[r2SCAN+rVV10] Fe₂Pd₃Zn (P4/mmm): net magnetization = 1.18 Bohr magnetons per atom
[r2SCAN] GaTaO4 (C2/m) (remark: doubtful): effective mass of electrons = 1.61 m_0
[WC] ferroelectric lithium metatantalate: theoretical direct band gap = 3.883 eV [measured: smallest direct gap 4.9 eV (298 K)]
[PBEsol] CdHg6S7 (R3m): elastic stiffness constant C44 = 13.72 GPa, Poisson's ratio from the Hill-averaged bulk and shear moduli = 0.379, speed of sound (longitudinal, polycrystalline) = 3.360 km/s, v_t (polycrystal) = 1.482 km/s, Debye temperature from elastic constants = 169.7 K
[HSE06+BSE] InCl2Br (C2/m), +4.5% shear strain between [010] and [001]: ground-state direct-exciton binding energy = 1.289 eV, optical gap (lowest bright exciton) = 3.453 eV, n(589 nm) with excitonic effects = 2.014
[MGGAC] Ba₂TiS₂Te₂ (I4/mmm), on the lattice of Ba2ZrS2Te2: theoretical bandgap energy = 0.00 eV
[BLYP] PdPt₅ (C2/m): density of states N(E) averaged over approximately E_F ± 0.2 eV = 2.073 states/eV per atom
[rev-vdW-DF2] AuCuBr₆ (R-3): cell volume per atom = 26.3 Å3/atom
[HISS] ordered ScCuSTe₀.₅Se₀.₅ (Cm): effective mass of electrons = 1.15 m_0
[r2SCAN] Cs₂AuF (R-3m): theoretical bandgap energy = 2.77 eV
[PET-OMAD-S (machine-learned potential)] AgInSn (Ima2): wavenumber of the lowest-lying optical phonon at the Brillouin zone centre (negative if imaginary) = 46.73 cm⁻¹
[DD-r2SCANH] tetradymite-type Bi₂Se₂Te, -0.75% biaxial strain in the (0001) plane: theoretical bandgap energy = 1.26 eV [measured: unstrained Bi2Se2Te (alloy, R-3m): band gap 0.25 eV (ARPES at 10-80 K)]
[PET-OMat-S (machine-learned potential)] VNi₂Si₂ (I4/mmm): elastic stiffness constant C44 = 50.95 GPa, Poisson's ratio from the Hill-averaged bulk and shear moduli = 0.376
[r2SCAN] PtPd₂Au (P4/mmm): cell volume per atom = 15.6 Å3/atom
[DD-RSH-CAM] LiScSSe (P3m1): theoretical direct band gap = 3.928 eV
[PBEsol] Na₂LiRhH₆ (P-3m1), +0.8% biaxial strain in the (0001) plane: cell volume per atom = 11.7 Å3/atom
[optPBE-vdW] PtSnS2Te2 (P3m1): elastic stiffness constant C33 = 18.60 GPa, elastic stiffness constant C44 = 8.17 GPa, Poisson's ratio from the Hill-averaged bulk and shear moduli = 0.327
[HSE06] Mg₃Hf₂TiIr₃Al₃ (Imm2), -0.75% biaxial strain in the (001) plane: theoretical bandgap energy = 1.53 eV
[N12] Zr₂NiS₄ (Cm): cell volume per atom = 18.5 Å3/atom
[r2SCAN] La₂Ni₂I (P-6m2): cell volume per atom = 26.1 Å3/atom
[MACE-MPA-0 (machine-learned potential)] Ti₄CuAg (P4/mmm) (remark: without LO-TO splitting): ω_max(Γ) = 278 cm⁻¹
[HSE06] Y₃Hf₂ZrP₆ (C2/m): density of states N(E) averaged over approximately E_F ± 0.4 eV = 0.304 states/eV per atom, ΔE_mix vs. R-3m YHfP₂ and R-3m YZrP₂ = -0.568 meV atom⁻¹
[r2SCANh] Pb4ZnS4Te (Imm2): cell volume per atom = 33.4 Å3/atom
[optB88-vdW] BeZn4SSe4 (R3m) (remark: doubtful: it includes the strain energy of another functional's geometry): formation enthalpy = -0.77 eV atom⁻¹
[PBEsol] Li2Al2Se3Te (C2): theoretical bandgap energy = 2.54 eV
[LDA] Cu₃AsS₄ (P-43m), at 0.5 GPa: density of states N(E) averaged over approximately E_F ± 0.2 eV = 0.321 states/eV per atom
[optB88-vdW] Ga₃BP₄ (P-4m2): cell volume per atom = 18.5 Å3/atom
[HSE06] WRu₂Ni (P4/mmm), -2% uniaxial strain along [001]: theoretical bandgap energy = 0.00 eV
[PET-OMat-S (machine-learned potential)] ordered Mg₀.₅Zn₀.₅GeAs₂ (I-4): elastic stiffness constant C44 = 39.02 GPa, Poisson's ratio from the Hill-averaged bulk and shear moduli = 0.267, speed of sound (longitudinal, polycrystalline) = 4.562 km/s, v_t (polycrystal) = 2.573 km/s, Debye temperature from elastic constants = 293.1 K
[r2SCAN] ordered Cd₀.₅Hg₀.₅BeTe₂ (P3m1) (remark: without LO-TO splitting): ω_max(Γ) = 479 cm⁻¹
[PET-OMAD-S+D3(BJ) (machine-learned potential)] H₄SnP₂F₂ (C2/m), -1% biaxial strain in the (001) plane: ΔE vs. the undeformed cell = 0.555 meV atom⁻¹, mean in-plane stress σ_∥ (positive = tensile) = -0.646 GPa
[HSE06] MgLa₂TiO₆ (C2/m), +1.2% uniaxial strain along [001]: theoretical bandgap energy = 4.91 eV